{"compound": "MnPO4", "space_group": "C2/c", "method": "r2SCAN+rVV10", "calculated density [g cm⁻³]": 3.85, "energy above the lowest-energy combination of other phases [meV/atom]": -44, "cohesive energy Ec [eV atom⁻¹]": 5.41, "measured": "MnPO4 (purpurite, Pnma): density = 3.4 g/cm³"}
{"compound": "CaFe2O4", "space_group": "Cmcm", "method": "DFT (r2SCAN)", "calculated density [g cm⁻³]": 4.82, "measured": "CaFe2O4 (Pnma): density = 4.81 g/cm³"}
{"compound": "HfFeCo2", "space_group": "Fm-3m", "method": "DFT (r2SCAN)", "magnetic moment [μ_B/atom]": 1.44}
{"compound": "LiAlSeBr2", "space_group": "Cc", "method": "G₀W₀@r2SCAN", "calculated direct–fundamental quasiparticle gap difference (G₀W₀, electron–hole interaction neglected) [eV]": 0.00}
{"compound": "MoO2Br2", "space_group": "Cm", "method": "r2SCAN+rVV10", "formation energy [eV atom⁻¹]": -1.41, "measured": "MoO2Br2 (phase not stated): formation enthalpy = -148.6 kcal/mol, or -1.289 eV/atom (298 K)"}
{"compound": "YFe2Ge2", "space_group": "I4/mmm", "method": "DFT (r2SCAN)", "average volume per atom [Å³ per atom]": 16.7}
{"compound": "PbF2", "space_group": "Fm-3m", "method": "r2SCANh", "average volume per atom [Å³ per atom]": 17.2, "measured": "volume = 17.46 Å³/atom (diffraction)"}
{"compound": "LiNb2O5(OH)", "space_group": "P1", "method": "r2SCAN+rVV10", "calculated density [g cm⁻³]": 4.53, "energy above the lowest-energy combination of other phases [meV/atom]": 22, "cohesive energy Ec [eV atom⁻¹]": 6.05}